Computed values

Task: estimate the PBEsol+D3(BJ) result for AgCu (Amm2).
Answer: density of states within about 0.2 eV of the Fermi level 0.330 states/eV per atom

Task: estimate the PET-OMat-S (machine-learned potential) result for Ti₃Ag₄ (I4/mmm, tetragonal).
Answer: elastic constant C44 73.76 GPa and Poisson's ratio (Hill average) 0.353

Q: What does HSE06 hybrid DFT give for SrCaLa₂Au (P4/mmm, tetragonal)?
A: The volume is 42 Å³ per atom.

Q: What does AM05 give for TaNbMo₂ (C2/m, monoclinic)?
A: The volume is 16 Å³ per atom.

Q: What does PET-OMat-S+D3(BJ) (machine-learned potential) give for Cd3Mg2SeTe4 (I-4m2)?
A: The bulk modulus is 41 GPa.

Q: What does r²SCANh give for Ga₅AlAs₂Sb₄ (P3m1, trigonal)?
A: The calculated band gap is 0.4 eV.

Q: What does GGA-PBEsol give for Ba₅CaSi₂O₂ (Imm2, orthorhombic)?
A: The volume is 28 Å³ per atom.

Task: estimate the AM05 result for CrB-type nickel monoboride (-4.5% [010] uniaxial strain).
Answer: density of states within about 0.2 eV of the Fermi level 0.309 states/eV per atom, mean Fermi velocity 4.335 10⁵ m/s, energy relative to the unstrained cell 21.73 meV/atom and uniaxial stress, positive in tension -20.74 GPa

Q: What does GGA-PBEsol give for InGa₃P₂Sb₂ (Pm, monoclinic) (-1.5% [100] uniaxial strain) (remark: without LO-TO splitting)?
A: The top optical phonon is 336 cm⁻¹.

Q: What does vdW-DF3-opt2 give for CaAuCu4 (F-43m)?
A: The volume is 15 Å³ per atom.

Task: estimate the HSE06 hybrid DFT result for NaS (sodium disulfide) (P6̄m2, hexagonal).
Answer: volume 23 Å³ per atom
As measured, NaS (R-3m) has a volume of 26.23 Å³/atom (diffraction).

Q: What does DFT-LDA give for MgLaAgIn (F-43m) (remark: without LO-TO splitting)?
A: The top optical phonon is 180 cm⁻¹.

Q: What does r2SCAN meta-GGA give for CaLaMg₄ (Imm2, orthorhombic) (using the CaLaIn₄ cell parameters)?
A: The mean distance to the nearest neighbour is 3.060 Å and the mean distance from the Mg site to its first shell of neighbours is 3.169 Å.

Task: estimate the r2SCAN meta-GGA result for Ca6SeS5 (P-62m).
Answer: energy of formation -2.4 eV per atom

Task: estimate the SevenNet-0 (machine-learned potential) result for Ir2RhCu (I-4m2) (remark: without LO-TO splitting).
Answer: top optical phonon 201 cm⁻¹

Task: estimate the HSE06 hybrid DFT result for SrPbCdO2Br2 (Cm).
Answer: calculated smallest direct gap 3.903 eV

Task: estimate the r²SCAN+D3(BJ) result for Sc₂Mg (Cmcm, orthorhombic).
Answer: density of states within about 0.4 eV of the Fermi level 1.174 states/eV per atom

Q: What does HSE06 hybrid DFT give for Y₃NiAg₂ (P4/mmm, tetragonal)?
A: The density of states within about 0.2 eV of the Fermi level is 0.624 states/eV per atom.

Task: estimate the r2SCAN meta-GGA result for GaAlB₂P₄ (Pm, monoclinic).
Answer: volume 16 Å³ per atom

Task: estimate the MACE-MPA-0 (machine-learned potential) result for MgZnSn₂As₄ (I4̄, tetragonal).
Answer: energy of formation -0.2 eV per atom

Task: estimate the DFT-LDA result for WAs₂ (tungsten diarsenide) (C2/m, monoclinic) (+3% [010] uniaxial strain, lateral dimensions fixed).
Answer: density of states within about 0.2 eV of the Fermi level 0.438 states/eV per atom

Q: What does GGA-PBEsol give for TiNb₂AlC₃ (R3m, rhombohedral)?
A: The energy of formation is -0.4 eV per atom.

Q: What does HSE06 hybrid DFT give for BaAgSeF (P4/nmm, tetragonal) (+3% [100] uniaxial strain)?
A: The volume is 23 Å³ per atom.

Task: estimate the GGA-PBEsol result for Ag₂ZnSiS₂Te₂ (C2, monoclinic).
Answer: volume 24 Å³ per atom

Q: What does GGA-PBEsol give for Cd2Hg3Te5 (R3m) (-3% biaxial strain in the (0001) plane, other dimensions held)?
A: The calculated band gap is 0.0 eV.

Task: estimate the B1WC result for K₂TlGaSe₆ (Cm, monoclinic) (remark: doubtful: the cell and its end members may not have kept one structure).
Answer: energy of mixing from KTlSe3 and KGaSe3 in the Cmc21 structure 75.39 meV/atom

Task: estimate the HSE06 hybrid DFT result for MgLaIrGe₂ (I4̄m2, tetragonal) (remark: without LO-TO splitting).
Answer: top optical phonon 315 cm⁻¹

Q: What does r2SCAN meta-GGA give for InGaS₂ (I4/mcm, tetragonal)?
A: The calculated band gap is 0.0 eV.

Task: estimate the r²SCAN-L result for Nb₂AlN (P6₃/mmc, hexagonal).
Answer: calculated band gap 0.0 eV

Task: estimate the GGA-PBEsol result for In2Al3As5 (R3m).
Answer: transverse speed of sound in a polycrystal 2.703 km/s and elastic Debye temperature 307.2 K

Task: estimate the r2SCAN meta-GGA result for Nb2VMo (C2).
Answer: density of states within about 0.4 eV of the Fermi level 1.060 states/eV per atom, highest zone-centre vibration of the computed cell 248.5 cm⁻¹ and energy of mixing from V3Mo and Nb3Mo in the Immm structure 35.51 meV/atom

Task: estimate the SevenNet-0 (machine-learned potential) result for Be5S4Te (I-4m2) (remark: without LO-TO splitting).
Answer: top optical phonon 612 cm⁻¹